First-principles data

We ran r²SCAN on $\mathrm{V_{Sr}}^{0}$ in Sr$_{2}$Ag$_{2}$Al [Immm, no. 71] (under strontium-rich conditions) and found that its defect formation energy is 1.98 eV. When Sr$_{3}$Ni$_{3}$Ga$_{4}$ [R3m, no. 160] is calculated with r²SCAN, the energy of formation is -0.47 eV/atom. We ran HSE06 on BiO$_{2}$ [C2/c, no. 15] and found that its theoretical band gap is 2.05 eV. Experiment gives it an optical gap of 2.0 eV (at an unstated temperature). We ran r²SCAN on BaGe$_{3}$ [P6$_{3}$/mmc, no. 194] and found that its energy of formation is -0.39 eV/atom. When $\mathrm{Au_{i}}$ in Mg$_{2}$GeO$_{4}$ [Fd-3m, no. 227] is calculated with a hydrogen-like model (on r2SCAN's band mass) (remark: a hydrogen-like estimate), the defect's donor level, below the conduction-band bottom is 0.07 eV. When Ba4Mo3O10 [I4/mmm] is calculated with r2SCAN+U, the volume is 14.6 Å³/atom. We ran r²SCAN on YSc$_{2}$Mg$_{2}$ [I4/mmm, no. 139] and found that its energy of formation is -0.04 eV/atom. We ran r²SCAN on the (100) surface of CuGa5Se8 [C2] and found that its ionization energy is 5.54 eV. When the (10-10) surface of V2GaN [P63/mmc] is calculated with r²SCAN, the surface energy is 1.56 J/m2. When NiAuSb$_{2}$ [P-3m1, no. 164] is calculated with RPBE (remark: on (10−10)), the potential of zero charge in RPBE is -0.28 V and the double layer's capacitance in RPBE is 15.4 μF/cm². We ran band alignment (HSE06, as a correction to r2SCAN+rVV10) on the (0001) surface plane of In$_{2}$S$_{3}$ [R-3c, no. 167] and found that its limiting barrier from CdTe by HSE06 is -1.69 eV, its barrier for holes from CdTe by HSE06 at the most stable face is 1.59 eV and its barrier for electrons from CdTe by HSE06 at the most stable face is -1.69 eV. When LaPdIn [P-62m, no. 189] is calculated with r²SCAN, the bulk modulus is 80 GPa.